Y3Ni2Ag3 in P-62m, no. 189 (+2% biaxial strain in (0001), no Poisson relaxation) was studied in DFT-PBEsol, where its calculated band gap equals 0.00 eV.
Th4N2Bi2SO in C222, no. 21 (biaxially strained by +0.5% in the (100) plane) was studied in DFT-HSE06, where its calculated band gap equals 0.64 eV.
C14Cl8S2 in P2_1/c, no. 14 was studied in r²SCAN+rVV10, where its calculated band gap equals 2.51 eV.
Within vdW-DF3-opt1, HfZrB in P2_1/m, no. 11 (P21/m ordering, 54% unlike pairs) is found to have a calculated band gap of 0.00 eV.
As measured, unstrained VSi2 (P6222) has a band gap of 0 eV (a metal, no gap). C40 VSi2 (uniaxial strain ε = +2% along [0001]) was studied in DFT (LDA), where its calculated band gap equals 0.00 eV.
When GaP (P63mc) is measured, the band gap is 2.19 eV (nanostructure, film, 10 K, photoluminescence excitation). Within DFT-HSE06, hexagonal GaP (under 4 GPa) is found to have a calculated band gap of 2.18 eV.
Au2PbSb in P4/mmm, no. 123 was studied in optB88-vdW, where its calculated band gap equals 0.00 eV.
Na2InH5 in P4/mmm, no. 123 was studied in DFT-PBEsol, where its calculated band gap equals 0.31 eV.
Ag2MgGeS4 in I-42m, no. 121 (using the K2MgGeS4 cell parameters) was studied in TASK, where its calculated band gap equals 1.88 eV.
C14H16N2Se6 in P-1, no. 2 (under 4 GPa) was studied in rSCAN, where its calculated band gap equals 0.86 eV.
KAuS2 in Cmcm, no. 63 was studied in DFT-PBEsol, where its calculated band gap equals 0.84 eV.
Nd2MnIr2 in C2/m, no. 12 was studied in PBEsol+DMFT (remark: 4f levels left out), where its calculated band gap equals 0.00 eV.